First-principles data

Crystal & Symmetry & Method & Result & measured \\
\hline
rutile tin dioxide & P4$_{2}$/mnm & DFT-PBEsol & V/N 12 Å3/atom & volume = 11.91 Å³/atom (diffraction) \\
ordered Hf$_{0.75}$Ti$_{0.25}$N & Pm-3m & DFT-r2SCAN & formation energy from the elements -1.9 eV atom⁻¹ & - \\